1. MnSe (P63/mmc), +1.5% biaxial strain in the (10-10) plane, other dimensions held: PBE largest on-site spin moment 3.952 μ_B
2. monoclinic ordered GaP₀.₅As₀.₅ (Cm): PET-OMat-S (machine-learned potential) atomic volume 22.3 Å³/atom
3. W3N8 (Cmmm): PBE electronic DOS in a window of about ±0.4 eV centered on the Fermi energy 0.781 states/eV per atom
4. orthorhombic TiZr₂HfSi₈ (Amm2): PET-OMAD-S (machine-learned potential) formation energy per atom -0.71 eV per atom
5. trigonal Sn₇Cu₃Ni₄ (P3m1): LDA (remark: doubtful: it includes the strain energy of another functional's geometry) formation energy per atom 0.29 eV per atom
6. tetragonal ordered AlP₀.₂As₀.₈ (I4̄), under biaxial strain of -1.5% in the (001) plane: PBEsol lattice constant a 8.780 Å, c-axis lattice parameter 5.723 Å, crystal density 3.505 g/cm3, mean nearest-neighbor separation 2.406 Å, d_min(As–first shell) 2.443 Å, maximum distance from As to its first-shell neighbors 2.448 Å
7. monoclinic NbTaO₅ (Cm), under biaxial strain of -1.5% in the (001) plane: r2SCAN mh* (harmonic average over directions) 1.288 m0, mean in-plane stress (negative in compression) -2.619 GPa
8. orthorhombic RuSe₂ (Pnnm), at the lattice parameters of FeSe₂: PBE modulus of rigidity (Hill average) 94.93 GPa, E_Hill 248.5 GPa
9. trigonal ZnCd₂SeTe₂ (P3m1), under biaxial strain of +1.5% in the (0001) plane: PET-OMAD-S (machine-learned potential) atomic volume 30.6 Å³/atom
10. body-centered cubic Al: PBEsol (remark: doubtful: the cell is unstable against strain in DFT) elastic constant C11 49.53 GPa, elastic constant C12 85.22 GPa, elastic constant C44 44.23 GPa
11. CdHg2Te3 (P3m1): PBEsol (remark: without LO-TO splitting) highest Γ-point phonon frequency 147 cm^-1
12. trigonal ordered Hf₀.₅Ti₀.₅N (P3m1), [11̄00] axis strained uniaxially by +0.5%: PBEsol average strain perpendicular to the loading direction -0.123 %
13. ZrTiS2Se2, sheet, +2% uniaxial strain in its plane, at right angles to a shortest lattice vector, other dimensions held: PBEsol strain energy Es 3.269 meV atom⁻¹, σ2D (uniaxial, tensile positive) 1.429 N/m
14. PtCdSeTe (P4/mmm): PBEsol atomic volume 21.6 Å³/atom
15. tetragonal MnRbTe₂ (I4̄m2), under biaxial strain of -1.5% in the (001) plane: PBEsol electronic DOS in a window of about ±0.2 eV centered on the Fermi energy 0.389 states/eV per atom, mean carrier speed at the Fermi energy 3.950 10⁵ m/s, spin polarisation of the electronic states near the Fermi level 99.97 %, largest on-site spin moment 3.760 μ_B, mean in-plane stress (negative in compression) -0.215 GPa
16. trigonal MoNbN₂ (P3̄m1): MACE-MPA-0 (machine-learned potential) modulus of rigidity (Hill average) 176.3 GPa, E_Hill 458.8 GPa, elastic constant C11 599.0 GPa, elastic constant C12 274.8 GPa, elastic constant C13 221.7 GPa, elastic constant C33 848.3 GPa
17. hexagonal SnInMgAu₂ (P6̄m2): PBEsol electronic DOS in a window of about ±0.2 eV centered on the Fermi energy 0.354 states/eV per atom
18. trigonal InPd₂Ni₂Au₂Ge (P3m1), 6 GPa: PBEsol volumetric change -3.596 %
19. Ni2GaAl (Fm-3m): MS2 (remark: doubtful: it includes the strain energy of another functional's geometry) formation energy per atom -0.50 eV per atom
20. SiSe2 (P42/mnm): PBEsol atomic volume 21.0 Å³/atom; vs experiment: SiSe2 (Ibam): volume = 28.25 Å³/atom (diffraction)
21. orthorhombic CoB (Pnma), biaxially strained by +1.6% in the (001) plane, cell otherwise fixed: LDA mean nearest-neighbor separation 1.955 Å, d_min(B–first shell) 1.850 Å, maximum distance from B to its first-shell neighbors 2.142 Å
22. trigonal GaIn₃TeSe₃ (P3m1), [11̄00] axis strained uniaxially by -1.2%: PBE+D3(BJ) lattice constant a 4.010 Å, c-axis lattice parameter 16.67 Å, crystal density 5.529 g/cm3, mean nearest-neighbor separation 2.642 Å, d_min(In–first shell) 2.618 Å, maximum distance from In to its first-shell neighbors 2.798 Å
23. orthorhombic ordered Sn₀.₂₅Si₀.₇₅O₂ (Cmmm): r2SCAN calculated Eg 4.35 eV
24. Zr3V2Ge3 (P63/mcm): PBE net magnetic moment μ 0.00 Bohr magnetons per atom